Simulation summary

When TiGaSi (titanium gallium silicide) (Cmcm, #63) is calculated with r²SCAN-L, the ΔE$_f$ is -0.44 eV/atom. We ran OFR2 on cubic copper nitride (under uniaxial strain of -1.5% in the [111] direction) and found that its volume per atom is 13.5 Å³/atom. When unstrained Cu3N (Pm-3m) is measured, the volume is 13.87 Å³/atom (diffraction).